First-principles data

PET-OMat-S (machine-learned potential) predicts that ZnInGaSe3Te [P1] (P1 order with 100% unlike pairs) has a mean atomic volume of 28.7 Å^3/atom.
Experimentally, V3Se4 (C2/m) has a volume of 18.24 Å³/atom (diffraction). DFT (PBEsol) gives V3Se4 [P-1] a mean atomic volume of 17.0 Å^3/atom.
DFT (r2SCAN) predicts that Ni6Sc2B [Fm-3m] (+0.8% uniaxial strain along [110]) has a mean atomic volume of 11.8 Å^3/atom.
DFT (r2SCAN) gives Li6TaBiO8 [Fmm2] (-1% uniaxial strain along [010]) a mean atomic volume of 9.7 Å^3/atom.
DFT (r2SCAN) gives AgFr2Cl6 [Fm-3m] (at 6 GPa) a mean atomic volume of 25.0 Å^3/atom.
rev-vdW-DF2 predicts that ReMoTiSe6 [Cm] (-2.4% biaxial strain in the (010) plane) has a mean atomic volume of 19.8 Å^3/atom.
PET-MAD-S 1.6 (machine-learned potential) predicts that Cu2AgFrS2 [C2/c] (C2/c order) (remark: doubtful: it relaxed to a cell whose proportions differ from the given one's by over 8%) has a mean atomic volume of 29.9 Å^3/atom.
DFT (PBEsol) gives Al5Ni3IrRu [P-1] (P-1 order with 67% unlike pairs) a mean atomic volume of 13.4 Å^3/atom.